Computed values

Within r²SCAN, Sc3PtZn2 in No. 164 is found to have a shear modulus of 47 GPa and a Young's modulus of 122 GPa.

Within r2SCAN+U, GeVO4 in No. 65 is found to have a shear modulus of 146 GPa and a Young's modulus of 370 GPa.

Within r²SCAN, PtAg5 in No. 12 is found to have a shear modulus of 34 GPa and a Young's modulus of 94 GPa.

TmAgSi in No. 189 was studied in r²SCAN, where its shear modulus equals 64 GPa and its Young's modulus equals 158 GPa.

Ru63Sb in No. 42 was studied in r²SCAN, where its shear modulus equals 198 GPa and its Young's modulus equals 497 GPa.

Within r2SCAN+rVV10, InSn2Sb in No. 122 is found to have a shear modulus of 21 GPa and a Young's modulus of 54 GPa.

Nb3V in No. 225 was studied in r²SCAN, where its shear modulus equals 40 GPa and its Young's modulus equals 111 GPa.

TiV2O4 in No. 12 was studied in r2SCAN+U, where its shear modulus equals 86 GPa and its Young's modulus equals 219 GPa.

Within r2SCAN+rVV10, ordered Hf0.5Zr0.5N in No. 166 is found to have a shear modulus of 163 GPa and a Young's modulus of 408 GPa.

Y-123 (Y-123) was studied in r2SCAN+rVV10, where its shear modulus equals 69 GPa and its Young's modulus equals 176 GPa. Experiment gives Ba2YCu3O7 (Pmmm) a shear modulus of 63.09 GPa (powder, 0 K, ultrasonic pulse-echo) and a Young's modulus of 182 GPa (orthorhombic, 300 K, self-flux grown, AFM force spectroscopy).

Within r²SCAN, Zr3RhS in No. 63 is found to have a shear modulus of 63 GPa and a Young's modulus of 164 GPa.

CaFe2(PO4)2 in No. 14 was studied in r2SCAN+U, where its shear modulus equals 46 GPa and its Young's modulus equals 118 GPa.

ScHf3N4 in No. 221 was studied in r2SCAN+rVV10, where its shear modulus equals 189 GPa and its Young's modulus equals 460 GPa.

Er2Ti2O7 (erbium dititanate) in No. 227 was studied in r²SCAN, where its shear modulus equals 114 GPa and its Young's modulus equals 290 GPa.

Within r²SCAN, Ag5Al4 in No. 2 is found to have a shear modulus of 45 GPa and a Young's modulus of 118 GPa.

SrAuGa in No. 44 was studied in r2SCAN+rVV10, where its shear modulus equals 24 GPa and its Young's modulus equals 63 GPa.

Within r²SCAN, AlTiN2 in P4/mmm is found to have a shear modulus of 203 GPa and a Young's modulus of 490 GPa. As measured, Ti0.5Al0.5N (alloy) has a Young's modulus of 450 GPa (film, sputtered coating, approximate value, residual stress -1.5 GPa).

Within r²SCAN, Co16CuSi15 in No. 225 is found to have a shear modulus of 87 GPa and a Young's modulus of 232 GPa.

Within r2SCAN+rVV10, RhTa3S6 in No. 182 is found to have a shear modulus of 80 GPa and a Young's modulus of 195 GPa.

Within r²SCAN, EuRh2B2N in I4/mmm is found to have a shear modulus of 79 GPa and a Young's modulus of 208 GPa.

IrGeAs in No. 14 was studied in r²SCAN, where its shear modulus equals 113 GPa and its Young's modulus equals 276 GPa.

Nb2B in No. 140 was studied in r²SCAN, where its shear modulus equals 155 GPa and its Young's modulus equals 379 GPa.

Dy4Ni3Ge in No. 25 was studied in r2SCAN+rVV10, where its shear modulus equals 24 GPa and its Young's modulus equals 66 GPa.

Within r²SCAN, AcSnO in No. 129 is found to have a shear modulus of 21 GPa and a Young's modulus of 57 GPa.